[PBE] tetragonal In1 N2 Y1(110) (space group P4/mmm, tetragonal), 7.2 Å film: work function Φ = 3.73 eV
[r2SCAN] delafossite CuInO2 (space group R-3m, rhombohedral): atomic volume = 13.7 Å³/atom [measured: volume = 13.60 Å³/atom (diffraction)]
[PBE] rhombohedral Au4 Cu1 (space group R-3m, rhombohedral), substitutional Pt on the Au site (PtAu) (next to 12 Au), 1 in 28: a = 2.901 angstrom, lattice parameter c = 34.69 angstrom, average distance from the dopant site to its 12 nearest neighbors = 2.915 angstrom, ΔV/V (per-atom volumes) = -0.533 %
[PBEsol] Ba2CaWS6 (space group I4/m): a = 6.897 angstrom, lattice parameter c = 10.24 angstrom
[PET-OMAD-S (machine-learned potential)] monoclinic As1 C4 Nb2 P1 Ta4 (space group Cm, monoclinic): atomic volume = 14.0 Å³/atom
[PBE] Co3Ni2Si10 (space group Immm): ΔHf = -0.44 eV per atom
[PBE0@PBE] CsCdBr3 (space group P63/mmc), (10-10) surface, 19.8 Å film: calculated lowest direct bandgap = 4.879 eV [measured: bulk CsCdBr3 (P63/mmc): optical gap = 4.1 eV (experimental value quoted from earlier work)]
[RPBE] Al1 Co1, (001) film, about 12 Å thick (on the ordered crystal's own axes), with Ag for the outermost Al: work function Φ = 4.06 eV